First-principles data

Na2LiCoH6 [P-3m1], neutral Co-on-Li antisite, 60-atom cell | LDA+U+SOC | net spin moment of the cell 1.997 μB | largest spin moment on one atom 1.775 μB | largest orbital moment on one atom, in size 0.121 μB
NiRh2Cs2S4 (110) [Fmmm], 7.6 Å thick film | r²SCAN | theoretical band gap 0.0 eV
CuAlSeTe [Cc] | r²SCAN | theoretical smallest direct gap 1.516 eV
PdFeZr2 [P4/mmm] | PBEsol+DMFT | largest lasting moment of a d shell in the paramagnet 0.812 μB | largest instantaneous moment of a d shell 1.889 μB | mass enhancement of the quasiparticles 1.775
SnCdO3 [R3c] | r²SCAN | hole mass (harmonic mean over directions) 2.173 m_e | shear modulus (Hill average) 79.53 GPa | Young's modulus (Hill average) 207.2 GPa | elastic constant C11 320.3 GPa | elastic constant C12 152.4 GPa | elastic constant C13 115.8 GPa
SnMgPAs [I212121], substitutional germanium impurity at the arsenic site (Ge_{As}), 1/8 substitution | PBEsol (remark: doubtful) | net spin moment of the cell 0.110 μB | largest spin moment on one atom 0.034 μB
Pd6Y2Sb3 [P31m], substitutional germanium impurity at the antimony site (Ge_{Sb}), 1/9 substitution | HSE06 | density of states within about 0.4 eV of the Fermi level 0.345 states/eV per atom
Al3PtY3Ge2 (10-10) [P-62m], 6.0 Å thick film | HISS+SOC | theoretical band gap 0.0 eV
AlTi4SiC2 [P-6m2] | PET-OMat-S (machine-learned potential) | shear modulus (Hill average) 113.0 GPa | Young's modulus (Hill average) 270.2 GPa | elastic constant C11 289.4 GPa | elastic constant C12 79.75 GPa | elastic constant C13 67.47 GPa | elastic constant C33 322.3 GPa
Ti3SiO [Cmcm] | r²SCAN | density of states within about 0.4 eV of the Fermi level 0.464 states/eV per atom
CrB-type NiB, substitutional lithium impurity at the nickel site (Li_{Ni}), 1/12 substitution | HSE06 | density of states within about 0.4 eV of the Fermi level 0.202 states/eV per atom
FeCo2Si [Fm-3m] | r²SCAN | density of states within about 0.4 eV of the Fermi level 0.349 states/eV per atom | spin polarisation near the Fermi level -20.63 % | largest spin moment on one atom 3.081 μB; vs expt.: ordered moment 2.6 μB (L2_1 full Heusler, for Fe, 300 K, XMCD at L2)
Al5CuCo4 (110) [P4/mmm], 8.0 Å thick film | HSE12s | theoretical band gap 0.0 eV
Cs2N3Br [P4/mbm] | LAK | theoretical smallest direct gap 4.385 eV
Mg2Ba3 (101) [P4/mmm], 12.6 Å thick film | PBEsol | density of states within about 0.2 eV of the Fermi level 1.275 states/eV per atom
Nb3Ge2 [P4/mbm], (100) surface, 10.2 Å film | r2SCAN+D3(BJ) | surface energy 2.6 J/m2
CoS2O6F2 [P-3], freestanding sheet, number of layers: 1 | HSE06 | largest spin moment on one atom 2.767 μB
BiSb3Se4Te2 [Cm], sheet, 3 layers | HSE06+D3 (remark: doubtful) | electron affinity 4.6 eV
CsEuS2 [R-3m], (11-20) surface, 8.3 Å film | r²SCAN | electron affinity 4.0 eV
Zn3MgO4 (100) [I4/mmm], 10.6 Å thick film | HSE06 | ionization energy 5.6 eV
InSrBa2 [P4/mmm], substitutional lanthanum impurity at the strontium site (La_{Sr}), 1/8 substitution | PBEsol | substitution energy 1.0 eV
Zr3HfCN3 (110) [P4mm], 9.1 Å thick film | r²SCAN | work function 2.3 eV
Rh2B (010) [Pnma], 5.7 Å thick film | PBEsol | density of states within about 0.2 eV of the Fermi level 1.157 states/eV per atom
Sr2TeI2 [P-3m1], Se substituting for Te, 1 in 7 | LDA (remark: doubtful: it includes the strain energy of another functional's geometry) | substitution energy -0.7 eV